- SrLa3Te4 in Cmmm: r2SCAN+rVV10 theoretical density 6.14 g cm⁻³, energy relative to competing phases 26 meV per atom, cohesive energy 4.95 eV atom⁻¹, DOS at the Fermi level 0.56 per eV per atom
- GaAlSb2 in R3m: r2SCAN theoretical density 4.84 g cm⁻³, energy relative to competing phases 2 meV per atom, cohesive energy 3.13 eV atom⁻¹
- AgCdGaTe3 in Cc, #9: HSE06 theoretical band-gap energy 1.1 eV
- Ni3O(OH)4 in Pnma, #62: r2SCAN+U maximum local moment m_max 1.70 μ_B, μ0M 0.00 T, energy by which FM order is favored over the best competing order -35 meV per magnetic atom
- orthorhombic zinc silicon nitride: r2SCAN+rVV10 theoretical density 4.93 g cm⁻³, energy relative to competing phases -213 meV per atom, cohesive energy 5.04 eV atom⁻¹
- Co7Ni2 in Cmcm: r2SCAN mean atomic volume 11 Å3/atom
- Sc2ZrTe4 in C2/m: r2SCAN ΔEf -1.3 eV atom⁻¹
- nevskite (bismuth monoselenide) in P-3m1, #164: LDA net spin moment 0.0 μB/atom
- YTiSbO6 in Pna21: HSE06 net spin moment 0.0 μB/atom
- BaZnCl4 in Pnna, #52: HSE06 theoretical band-gap energy 6.2 eV
- L10 PdPt in P4/mmm, #123: r2SCAN+rVV10 mean atomic volume 15 Å3/atom
- Al2Si2O7 in C2/c, #15: r2SCAN+U mean atomic volume 11 Å3/atom
- CaIr2Al10 in Cmcm: r2SCAN rms Fermi velocity 5.32 10⁵ m/s, plasma frequency ωp along a 2.59 eV, plasma frequency along the b axis 2.35 eV, ωp,c 2.77 eV
- Ti3V2Si3 in P6_3/mcm, #193: r2SCAN mean atomic volume 14 Å3/atom
- Ca5ZnO6 in C2/m: HSE06 theoretical lowest direct bandgap 5.15 eV
- BaAg4Ge2 in R-3m, spin-orbit: if heavy: anisotropic Eliashberg theory in r2SCAN anisotropic Eliashberg Tc (r2SCAN, with any spin-orbit correction) 1.8 K
- Co13Ga3 in Amm2: r2SCAN theoretical density 8.92 g cm⁻³, energy relative to competing phases 49 meV per atom, cohesive energy 4.39 eV atom⁻¹, DOS at the Fermi level 0.46 per eV per atom
- BaAlBO4 in Cm, #8: HSE06 theoretical lowest direct bandgap 6.10 eV
- Y4Co3Cu in Pmm2: PBEsol (remark: the magnetic order is undecided) net spin moment 0.0 μB/atom
- ordered Mg0.5Hg0.5Se in I-42d, #122: HSEsol, of the electrons alone, at long wavelengths linear birefringence 0.022, n 2.487
- SnSe5 in C2/m, #12: strained cells' stresses (r2SCAN+rVV10) longitudinal elastic constant cl (input to AMSET) 57 GPa
- CuCrO2 in P63/mmc: r2SCAN+U bulk modulus B 170 GPa [lab value: CuCrO2 (R-3m): bulk modulus 156.7 GPa (powder, high-pressure X-ray diffraction)]
- ordered Mg0.5Hg0.5Te0.5Se0.5 in R3m, #160: HSE06 theoretical band-gap energy 1.0 eV
- LaGaTeO6 in P-31c, #163, temperature: 300: HSE06 κL along c at 300 K (HSE06, phonon BTE) 6.07 W/m-K
- Y2CSe in P6_3/mmc, #194, temperature: 300: Boltzmann equation in r2SCAN average lattice thermal conductivity at 300 K (r2SCAN) 8.4 W/m-K, smallest eigenvalue of the κL tensor at 300 K (r2SCAN-BTE) 7.99 W/m-K, r2SCAN Boltzmann-transport lattice thermal conductivity anisotropy (highest/lowest direction) at 300 K 1.08, average frequency-normalised phonon linewidth at 300 K (Boltzmann transport, r2SCAN) 1.76 %, fractional contribution of intermode tunnelling to κph at T = 300 K from the phonon Boltzmann equation in r2SCAN 2.02 %
- PbTi2O5 in Pmmn: r2SCAN bulk modulus B 55 GPa
- zinc-blende gallium phosphide in F-43m, #216: r2SCAN+rVV10 theoretical density 4.16 g cm⁻³, energy relative to competing phases -438 meV per atom, cohesive energy 3.80 eV atom⁻¹ [lab value: density 4.13 g/cm³ (zincblende, 300 K), cohesive energy 3.7 eV per atom]
- BaSrPtZn in R3m: r2SCAN bulk modulus B 24 GPa
- fluorite-type CoSi2 in Fm-3m, gap: HSE06, wavelength: 193, period: 100, width: 30, height: 150: Meep, on PBEsol WGP extinction ratio at 193 nm 25.4 dB, wire-grid transmission for the passed polarisation at 193 nm 43 %
- Li2Ga7 in R3m, #160: G0W0 with spin-orbit coupling theoretical band-gap energy 0.2 eV
- AgInGeS4 in I-4, #82: r2SCAN+rVV10 ΔEf -0.5 eV atom⁻¹
- layered perovskite Rb2MgF4: r2SCAN net spin moment 0.0 μB/atom